In8W7Se15S7 in R3 by r2SCANh -> volume 26.2 Å³/atom
Sn2TeI2 in P21/m by r2SCAN+rVV10 -> volume 38.2 Å³/atom
ZnHg₆TiMg₈ in Pmm2, no. 25 by r²SCAN -> volume 19.9 Å³/atom
AlGaTiGe in P4/nmm, no. 129 by DFT-LDA -> volume 14.9 Å³/atom
manganese(II) orthophosphate in P2₁/c, no. 14 by r2SCAN+U -> volume 12.1 Å³/atom; vs experiment: volume = 12.00 Å³/atom (diffraction)
Ir₄Rh in I4/m, no. 87 by GGA-PBEsol -> volume 13.9 Å³/atom
Ta₄Cu₂O₁₁ in C2/c, no. 15 by r²SCAN -> volume 12.3 Å³/atom
RhAsSe in R3, no. 146 by r2SCAN+rVV10 -> volume 17.6 Å³/atom